Calculated properties

VYO₃ (space group Pm3̄m, no. 221) was studied in PET-OMat-S (machine-learned potential), where its lowest optical phonon at the zone centre (negative if imaginary) equals -174.0 cm⁻¹.

Within Stillinger-Weber (force field), wurtzite HgTe (space group P6₃mc, no. 186) (ε_biax = +2.4% in the (112̄0) plane, all other strains zero) is found to have a lowest optical phonon at the zone centre (negative if imaginary) of 37.79 cm⁻¹.

Within PBEsol, rhombohedral AlLaO₃ (space group R3̄c, no. 167) (at 12 GPa) is found to have a lowest optical phonon at the zone centre (negative if imaginary) of 29.07 cm⁻¹ and a mean electronic relative permittivity of 4.789. As measured, AlLaO3 (perovskite, R-3c) at ambient pressure has an electronic permittivity of 4.51 (single crystal, FTIR reflectivity with factorized TO-LO fit).

TaScO₄ (space group Pmn2₁, no. 31) was studied in SevenNet-l3i5 (machine-learned potential), where its lowest optical phonon at the zone centre (negative if imaginary) equals 22.34 cm⁻¹.

Within Tersoff (force field), ordered Ge₀.₁₂₅Si₀.₈₇₅ (space group Pm, no. 6) (+2.4% axial strain along [001] at fixed cross-section) is found to have a lowest optical phonon at the zone centre (negative if imaginary) of 136.8 cm⁻¹.

Co₇GeSi (space group P3m1, no. 156) was studied in MACE-MPA-0 (machine-learned potential), where its lowest optical phonon at the zone centre (negative if imaginary) equals 92.57 cm⁻¹.

ordered Ge₀.₂₅Si₀.₇₅ (space group P3m1, no. 156) (under biaxial strain of +1.5% in the (0001) plane) was studied in GFN1-xTB (tight binding), where its lowest optical phonon at the zone centre (negative if imaginary) equals 77.75 cm⁻¹.

Within PBEsol, zinc-blende ZnS (space group F4̄3m, no. 216) (uniaxial [111] strain of -0.75%) is found to have a lowest optical phonon at the zone centre (negative if imaginary) of 281.8 cm⁻¹, a mean electronic relative permittivity of 6.063, a long-wavelength refractive index (mean over directions) of 2.462 and a birefringence (extraordinary less ordinary index) of -0.010. In experiments on unstrained ZnS (cubic, F-43m), the refractive index is 2.35 (at 633 nm, bulk). In experiments on unstrained ZnS (sphalerite, F-43m), the electronic permittivity is 5.2. In experiments on unstrained ZnS (wurtzite, P63mc), the size of the birefringence is 0.02.

LiI (space group I4/mmm, no. 139) was studied in rev-vdW-DF2, where its lowest optical phonon at the zone centre (negative if imaginary) equals 44.17 cm⁻¹.

Within PET-MAD-S 1.6 (machine-learned potential), Ge7Si (space group Pmm2) (-1.5% biaxial strain in the (100) plane) is found to have a lowest optical phonon at the zone centre (negative if imaginary) of 73.89 cm⁻¹.

Within PET-OMat-S (machine-learned potential), AlRu₂O₄ (space group Fd3̄m, no. 227) is found to have a lowest optical phonon at the zone centre (negative if imaginary) of 167.4 cm⁻¹.

Within LDA, half-Heusler FeNiSb (remark: not the ground state) is found to have a lowest optical phonon at the zone centre (negative if imaginary) of 174.1 cm⁻¹.

4H-Ge (space group P63/mmc) was studied in PBEsol, where its lowest optical phonon at the zone centre (negative if imaginary) equals 46.69 cm⁻¹.

Within PET-OMat-S (machine-learned potential), RuNi (space group P4/mmm, no. 123) is found to have a lowest optical phonon at the zone centre (negative if imaginary) of 180.5 cm⁻¹.

Co₂Mn₂N (space group P4/mmm, no. 123) was studied in PET-OMat-S (machine-learned potential), where its lowest optical phonon at the zone centre (negative if imaginary) equals 114.5 cm⁻¹.

PdTe₂ (space group P3̄m1, no. 164) was studied in MACE-MPA-0 (machine-learned potential), where its lowest optical phonon at the zone centre (negative if imaginary) equals 63.94 cm⁻¹.